First-principles data

PBEsol run on ordered Sn0.5Si3Ge2.5C (P1, triclinic), neutral vacancy on the C sublattice (next to 3 Si and 1 Sn), 28-atom supercell, referenced to the pure elements finished: formation energy E_f = -0.69 eV
r²SCAN run on BeCu2SnTe4 (beryllium copper tin telluride) (I-4, tetragonal), Ag substitutional on Cu (site 1 of 2), site fraction 1/8 finished: cell parameter a = 6.065 angstrom, unit cell dimension c = 11.94 angstrom, doped-site bond distance d_avg, averaged over the 4 nearest neighbours = 2.744 angstrom, ΔV_atom/V_atom = 1.432 %
r²SCAN run on Nb-Cu-Sn compound NbCuSn (Pnma, orthorhombic), (010) slab, t_film = 7.8 Å finished: mean distance to the closest neighbouring atom = 2.548 angstrom, film thickness (nucleus to nucleus) = 6.326 angstrom, min. internuclear distance = 2.439 angstrom
BLYP run on SrAu3Si2 (P-1), Al substituting for Si (6-fold site), 1 in 8 (remark: doubtful: it includes the strain energy of another functional's geometry) finished: ΔE_sub = -0.98 eV
MACE-MPA-0 (machine-learned potential) run on ScZn2SbO6 (R3, rhombohedral), neutral Sb-on-Sc antisite defect, 40-atom supercell, referenced to the pure elements finished: formation energy E_f = 6.42 eV
DD-r2SCANH run on CdZn5Se6 (cadmium zinc selenide) (Cm, monoclinic), Te substitutional on Se (site 1 of 6), site fraction 1/18 finished: computed largest gap near EF = 2.561 eV, computed electronic gap between occupied and empty levels = 2.561 eV; vs expt.: undoped CdZn5Se6 (alloy, F-43m): band gap = 2.43 eV (295 K, free-exciton photoluminescence)
HSE06 run on HfNbCS (P-6m2), (11-20) surface, 5.0 Å film finished: computed bandgap = 0.00 eV
HSE06 run on NaBaIrH6 (sodium barium iridium hydride) (F-43m, cubic) finished: computed largest gap near EF = 4.551 eV, computed electronic gap between occupied and empty levels = 4.551 eV
r2SCAN+rVV10 run on MnGa2O4 (manganese gallium oxide) (C2/m, monoclinic), (010) slab, t_film = 7.5 Å (remark: not the ground state) finished: maximum local spin moment = 4.368 μ_B
HSE06 run on U-Rh-Ga compound URhGa (P-62m, hexagonal), Pb substitutional on Ga, 16.7% Pb substitution finished: density of states within about 0.4 eV of the Fermi energy = 0.477 states/eV per atom, spin polarisation near the Fermi level = -2.49 %, total spin moment per cell = 13.87 μ_B, maximum local spin moment = 1.976 μ_B
HSE06 run on Sc5Ti3N8 (R-3m), neutral N vacancy (next to 4 Sc and 2 Ti), 32-atom cell finished: density of states within about 0.4 eV of the Fermi energy = 0.226 states/eV per atom
r²SCAN run on Ti-V-Al compound TiVAl2 (P4/mmm, tetragonal), (110) slab, t_film = 5.8 Å (remark: doubtful) finished: magnetization M = 0.31 μ_B/atom
HISS run on KNaSmNbO5 (P4/nmm, tetragonal) finished: magnetization M = 0.56 μ_B/atom
HSE12 run on alpha-TeVO4, (001) slab, t_film = 6.0 Å finished: computed bandgap = 3.92 eV
PBEsol run on CeRu2P2 (I4/mmm) finished: density of states within about 0.2 eV of the Fermi energy = 0.902 states/eV per atom
HSE06 run on Ti-Pd compound Ti5Pd (Cmmm, orthorhombic), (100) slab, t_film = 4.4 Å finished: density of states within about 0.2 eV of the Fermi energy = 1.145 states/eV per atom
HSE06 run on Sc3MnS6 (scandium manganese sulfide) (R3, rhombohedral) finished: density of states within about 0.4 eV of the Fermi energy = 0.242 states/eV per atom, spin polarisation near the Fermi level = 98.56 %, maximum local spin moment = 4.209 μ_B
HSE06 run on Mg-Nb-Rh compound MgNb2Rh3 (P4/mmm, tetragonal), (110) slab, t_film = 6.2 Å finished: density of states within about 0.2 eV of the Fermi energy = 0.567 states/eV per atom
HSE06 run on AlN (aluminum nitride) (P42/mnm, tetragonal) finished: volume = 10.8 Å³ per atom; vs expt.: AlN (P63mc): volume = 10.43 Å³/atom (diffraction)
HISS run on SnTiO3, neutral Sn vacancy in a sheet, 30-atom cell (remark: doubtful) finished: electron affinity = 3.03 eV
HSE06 run on Nb-Au compound Nb5Au (Cmmm, orthorhombic) finished: computed bandgap = 0.00 eV
LDA run on MgV2O4 (magnesium vanadium oxide) (I41/amd, tetragonal) finished: density of states within about 0.4 eV of the Fermi energy = 0.674 states/eV per atom, maximum local spin moment = 1.759 μ_B; vs expt.: ordered moment = 0.7 μB (for V, neutron diffraction)
PBEsol run on Mo-Ni compound MoNi2 (Cmcm, orthorhombic) (remark: without LO-TO splitting) finished: ω_max(Γ) = 283 cm-1
PET-MAD-S 1.6+D3(BJ) (machine-learned potential) run on MoSeTe (Pnnm) finished: volume = 22.9 Å³ per atom
r²SCAN run on ThFe2Si2 (thorium iron silicide) (I4/mmm, tetragonal), (100) slab, t_film = 8.0 Å (remark: doubtful: a missing or small moment may come from starting with too little spin, or none) finished: vacuum work function = 4.26 eV
MACE-MPA-0 (machine-learned potential) run on Pt2NiCu3 (I41/amd), (001) surface, 5.5 Å film finished: γ_surf = 1.47 J m⁻²
PBEsol run on Hf3Ti2In3 (P63/mcm), neutral Hf-on-Ti antisite, 32-atom cell, from the pure elements finished: formation energy E_f = 0.16 eV
LDA run on MnAl (Pm-3m), Ni substituting for Mn, 1 in 16 finished: density of states within about 0.4 eV of the Fermi energy = 1.100 states/eV per atom, spin polarisation near the Fermi level = -60.31 %, total spin moment per cell = 27.86 μ_B, maximum local spin moment = 2.242 μ_B
r²SCAN run on ScBi2SbSe6, 2D sheet (remark: doubtful) finished: ionization potential (IP) = 5.93 eV
HSE06 run on Mg2PdGa3 (P63/mmc) finished: density of states within about 0.4 eV of the Fermi energy = 0.228 states/eV per atom
N12-SX run on ScAs (scandium arsenide), (001)-oriented film, t ≈ 14 Å, outermost Sc atoms replaced with Ti finished: density of states within about 0.2 eV of the Fermi energy = 0.401 states/eV per atom
r²SCAN run on Ni2B (nickel boride) (Pnma, orthorhombic), neutral B self-interstitial, simulation box of 24 atoms finished: density of states within about 0.4 eV of the Fermi energy = 0.454 states/eV per atom